compound & symmetry & case & theory & remark & result & observed \\
\hline
ilmenite LiNbO$_{3}$ & - & - & MS2 & doubtful: it includes the strain energy of another functional's geometry & ΔE$_{f}$ -2.61 eV/atom & LiNbO3 (rhombohedral, R3c): formation enthalpy -1342 kJ/mol (powder, 298 K, oxide melt solution calorimetry with thermochemical cycle) \\
molybdenum sulfide (MoS$_{2}$) & - & two-dimensional crystal & HSE06 & - & theoretical largest E$_{g}$ near the Fermi energy 2.245 eV; theoretical energy gap between occupied and unoccupied states 2.245 eV & - \\
gallium aluminum oxide (GaAlO$_{3}$) & R$\bar{3}$, No. 148 & (0001)-oriented surface, 4.5 Å thick film & PBEsol & - & ionisation energy 5.89 eV & - \\
GaNO4 & I-4 & - & PBEsol & - & volume 11.1 Å³ per atom & - \\
Ta2WMoN4 & Cm & (010) surface, 4.6 Å film & BLYP & - & average DOS within approximately ±0.2 eV of the Fermi level 0.364 states/eV per atom & - \\
θ-TaN & - & (11$\bar{2}$0)-oriented surface, 8.9 Å thick film & r2SCAN & - & surface energy 3.49 J/m² & - \\
PtNiGeSi & Pmn21 & (100) surface, 7.0 Å film & PBEsol & - & workfunction 4.86 eV & - \\
Hf$_{2}$TiCN$_{2}$ & P3m1, No. 156 & point defect Ge$_{\mathrm{C}}$, 1-in-4 replacement & PBEsol & - & average DOS within approximately ±0.4 eV of the Fermi level 0.300 states/eV per atom & - \\